Simulation summary

Crystal & Space group & Case & Functional & Remark & Calculated band gap [eV] & lab value \\
\hline
CaN2Cl2 & C2/m & +2.4% biaxial strain in the (001) plane, other dimensions held & r²SCAN+rVV10 & - & 6.05 & - \\
ordered Cd0.25Hg0.25Zn0.5Se & P-42m & on the lattice of CdHgZn2S4 & r²SCAN & - & 1.15 & - \\
ZrTaNb4N6 & P-6m2 & - & HSE06 & - & 0.00 & - \\
PbMg4SeTe4 & I4/mmm & at 4 GPa & HSE06 & - & 0.86 & - \\
ordered Ga0.5Al0.5P0.5As0.5 & R3m & -3% uniaxial strain along [0001] & SCAN0 & - & 2.74 & - \\
BaGaH5 & P2_1 & - & HSE06 & - & 4.15 & - \\
CaMgSn & F-43m & - & DD-r²SCANH & - & 1.10 & - \\
YAuO2 & R-3m & - & PBEsol & - & 2.53 & - \\
Hg2ZnSe3 & Imm2 & - & HSE06 & - & 0.50 & - \\
Pd3In & Pm-3m & +0.8% uniaxial strain along [110] & HSE06 & - & 0.00 & - \\
CsKIn2Pb2 & P4mm & +2.25% shear strain between [100] and [001] & PBEsol & - & 0.00 & - \\
CoIr3Sb4Se4 & R3 & - & DD-r²SCANH & - & 1.32 & - \\
FeC2N2S2 & C2/m & +1.5% uniaxial strain along [100], other dimensions held & HISS & not the ground state & 3.65 & unstrained FeC2N2S2 (C2/m): band gap 3.2 eV (powder, diffuse reflectance) \\
Pt2MgGa & P4/mmm & - & LDA & - & 0.00 & - \\
Mo3Pb & Pm-3n & - & HSE06 & - & 0.00 & - \\
In5P3S3 & Pmm2 & - & B1WC & - & 1.74 & - \\
BiGaF6 & R-3 & - & PBE0+SOC & doubtful: the k-points may have missed a band edge, or a crossing of bands & 6.28 & - \\
KMgAuSe2 & P2/c & - & GW (G₀W₀@r²SCAN) & - & 3.56 & - \\
PtRhCu2 & Fm-3m & - & LDA & - & 0.00 & - \\
CsCd4As3 & P4/mmm & - & LDA & doubtful: the gap is so narrow that the bands may be crossed or inverted & 0.06 & - \\
alpha-Zr & - & - & rev-vdW-DF2 & - & 0.00 & band gap 0 eV (a metal, no gap) \\
NaAcSbH & P-6m2 & +2% uniaxial strain along [0001], other dimensions held & rVV10 & - & 0.84 & - \\
BeZnTe2 & R3m & +2.4% biaxial strain in the (0001) plane & r²SCAN & - & 2.31 & - \\
CuGa2AsSeS & C2221 & - & HSE06 & - & 1.07 & - \\